Task: estimate the PET-MAD-S 1.6+D3(BJ) (machine-learned potential) result for ordered W0.5Mo0.5S0.75Te1.25 (space group Pm) (uniaxial strain ε = +0.75% along [100]).
Answer: mean atomic volume 23.2 A^3/atom

Task: estimate the PET-OMat-S (machine-learned potential) result for L12 MnZn3 (remark: not the ground state).
Answer: mean atomic volume 12.9 A^3/atom
In the lab, it shows a volume of 14.38 Å³/atom (diffraction).